[MACE-MPA-0 (machine-learned potential)] cristobalite-like BPO4: atomic volume = 11.1 Å³/atom [experimental value: volume 10.38 Å³/atom (diffraction)]
[PBEsol] HfSnSi2O8 (I-4m2, no. 119), +2% biaxial strain in the (110) plane: atomic volume = 10.9 Å³/atom